Simulation summary

At the hybrid DFT (HSE06) level, a neutral Mg monovacancy (site 1 of 3) in monoclinic Mg3Cd3S4Te2 in Pm, monoclinic (24-atom cell) (remark: doubtful: the moment doesn't fit the electron count, so bands are partly filled on this k-mesh) shows a computed widest gap in the density of states around E_F of 1.631 eV, a computed HOMO-LUMO gap of 0.000 eV, a total spin moment per cell of 1 μ_B and a max. atomic spin moment m_s of 0.435 μ_B.

According to AK13, chalcopyrite silver aluminium diselenide in I-42d, tetragonal has a computed widest gap in the density of states around E_F of 2.723 eV and a computed HOMO-LUMO gap of 2.723 eV. Experiment gives it a band gap of 2.55 eV (chalcopyrite).

At the hybrid DFT (HSE06) level, a neutral N vacancy (next to 3 Al and 1 Sc) in Sc2GaAl5N8 in Cm (32-atom cell) shows a computed widest gap in the density of states around E_F of 1.246 eV, a computed HOMO-LUMO gap of 0.000 eV, a total spin moment per cell of 1 μ_B and a max. atomic spin moment m_s of 0.195 μ_B.

At the RS-DDH level, zincblende magnesium telluride shows a computed widest gap in the density of states around E_F of 3.648 eV and a computed HOMO-LUMO gap of 3.648 eV. Experimentally, it has a band gap of 3.6 eV.

At the DFT-PBEsol level, a neutral N monovacancy (site 3 of 5) in rhombohedral InGa3AlN5 in R3m, rhombohedral (40-atom cell) (remark: doubtful) shows a computed widest gap in the density of states around E_F of 0.998 eV.

At the DFT (LDA) level, hexagonal Bi2Si3O9 in P63/m, hexagonal shows a computed widest gap in the density of states around E_F of 3.796 eV and a computed HOMO-LUMO gap of 3.796 eV.

According to HISS, Fe substituting for Mn (site 1 of 2) in triclinic ZnMnSiO5 in P-1, triclinic (1 in 4) (remark: not the ground state) has a computed widest gap in the density of states around E_F of 3.002 eV, a computed HOMO-LUMO gap of 3.002 eV, a total spin moment per cell of 13 μ_B and a max. atomic spin moment m_s of 3.435 μ_B.

According to CAM-B3LYP, a neutral Ru monovacancy in cubic HfCrRuAl in F-43m, cubic (32-atom cell) has a computed widest gap in the density of states around E_F of 2.902 eV, a computed HOMO-LUMO gap of 2.902 eV, a total spin moment per cell of 26 μ_B and a max. atomic spin moment m_s of 3.625 μ_B.